First-principles data

PbCd3S4 (Cm), +2% biaxial strain in the (100) plane by GLLB-SC => theoretical min. direct gap 2.703 eV
Ba4SbICl4 (Cm), +1% uniaxial strain along [010] by HSE => theoretical min. direct gap 2.363 eV
Mg3CdSe2Te2 (R3m) by M06-SX => theoretical min. direct gap 2.186 eV
CaBi2SnO6 (R3) by LDA => theoretical min. direct gap 3.159 eV
MgPb$_2$ZnTe$_4$ (R3m) by PBE0 => theoretical min. direct gap 2.212 eV
Mg$_2$InPN$_4$ (Pmn2$_1$) by EV93 => theoretical min. direct gap 2.229 eV
Cs2Li3At5 (C2/m), +2.4% biaxial strain in the (100) plane by HSE => theoretical min. direct gap 3.731 eV, strain energy per atom 1.833 meV atom⁻¹, average in-plane stress (tensile positive) 0.297 GPa
Rb$_2$SrMgBi$_2$ (P$\bar{4}$m2), on the lattice of Cs2SrMgBi2 by HSE => theoretical min. direct gap 0.831 eV
Hf3N4 (Fd-3m) by B3PW91 => theoretical min. direct gap 2.446 eV; vs observed: Hf3N4 (I-43d): band gap = 2.05 eV (soft X-ray absorption and emission spectroscopy)
MgCd$_2$S$_2$Se (Imm2), at 2 GPa by r²SCAN+rVV10 => theoretical min. direct gap 1.992 eV
MgHg$_3$S$_3$Te (Pmn2$_1$) by HSE => theoretical min. direct gap 1.155 eV
Hf$_2$SnGeO$_8$ (Cmm2) by HSE => theoretical min. direct gap 4.359 eV, harmonic mean of the directional hole effective masses 1.802 m_e